Task: estimate the PBEsol result for Pr2PdZnO6 in R-3.
Answer: total magnetic moment per atom 0.4 μB per atom

Task: estimate the mTASK result for rutile NiF2 in P42/mnm.
Answer: total magnetic moment per atom 0.0 μB per atom

Task: estimate the PBEsol result for VPd6In in P4/mmm, #123 (at 2.5 GPa).
Answer: total magnetic moment per atom 0.0 μB per atom

Q: What does TASK give for cubic dipotassium hexachlororhenate (+1.5% uniaxial strain along [001]) (remark: not the ground state)?
A: The total magnetic moment per atom is 0.3 μB per atom.

Task: estimate the B3PW91 result for double perovskite La2FeCoO6 in R-3, #148 (-2.25% uniaxial strain along [0001]).
Answer: total magnetic moment per atom 0.5 μB per atom

Task: estimate the PBEsol result for Ti2Ir2Co2CdGa in P-4m2, #115 (on the lattice of Ti2Ir2Co2ZnGa).
Answer: total magnetic moment per atom 0.1 μB per atom

Q: What does HSE06 give for LiNi2 in Imma?
A: The total magnetic moment per atom is 0.4 μB per atom.

Q: What does B3LYP give for MgLa2MnO6 in R-3?
A: The total magnetic moment per atom is 0.3 μB per atom.

Q: What does PBEsol give for Co2MnGa in P4/mmm, #123 (P4/mmm order with 67% unlike pairs)?
A: The total magnetic moment per atom is 1.0 μB per atom.
As measured, Co2MnGa (L21 full Heusler (Cu2MnAl type), Fm-3m) has a saturation moment per atom of 1.012 μB (magnetometry).

Q: What does LDA give for D03 triiron aluminide (-2.4% uniaxial strain along [111])?
A: The total magnetic moment per atom is 0.8 μB per atom.
Experiment gives unstrained Fe3Al (Fm-3m) a saturation moment per atom of 1.3 μB.

Task: estimate the LDA result for Ba2RuFeSe6 in Fm-3m, #225.
Answer: total magnetic moment per atom 0.4 μB per atom

Q: What does HSE06 give for Gd6UO12 in R-3?
A: The total magnetic moment per atom is 2.2 μB per atom.

Task: estimate the PBEsol result for VMnIrRh in Pmmm, #47 (+4.5% biaxial strain in the (001) plane, other dimensions held) (remark: doubtful).
Answer: total magnetic moment per atom 0.4 μB per atom

Q: What does v2-sregTM give for V2AlB2 in Cmmm, #65 (on the lattice of Mn2AlB2)?
A: The total magnetic moment per atom is 0.2 μB per atom.

Q: What does vdW-DF-cx give for Fe2Ga2O5 in P-3m1 (spins alternating (11-20) planes)?
A: The total magnetic moment per atom is 0.0 μB per atom.

Task: estimate the TASK result for BaMnAs in P4/nmm.
Answer: total magnetic moment per atom 1.3 μB per atom